First-principles data

tetragonal Li2GeMoN4 (No. 82); PBEsol (remark: without LO-TO splitting); highest zone-center phonon: 912 cm⁻¹
Mn3Ga2Al (Cmmm), +1.5% shear strain between [010] and [001]; r2SCAN (remark: without LO-TO splitting); highest zone-center phonon: 329 cm⁻¹
Na2YAsO4 (P2/m); r2SCAN+D3(BJ) (remark: without LO-TO splitting); highest zone-center phonon: 524 cm⁻¹
PtSeTe (P-3m1), -2.25% uniaxial strain along [1-100]; rVV10 (remark: without LO-TO splitting); highest zone-center phonon: 193 cm⁻¹
tetragonal LaTeI (No. 129); r2SCAN (remark: without LO-TO splitting); highest zone-center phonon: 145 cm⁻¹
c-BP, -2.4% axial strain in the [001] direction; optB88-vdW (remark: without LO-TO splitting); highest zone-center phonon: 819 cm⁻¹; vs expt.: unstrained BP (zinc blende, F-43m): highest zone-centre phonon = 794 cm⁻¹ (300 K, Raman scattering)
cubic HfRuIrAl (No. 216), -1% axial strain in the [111] direction; PBEsol (remark: without LO-TO splitting); highest zone-center phonon: 296 cm⁻¹
tetragonal CaTiNbIr2 (No. 119); PBEsol (remark: without LO-TO splitting); highest zone-center phonon: 281 cm⁻¹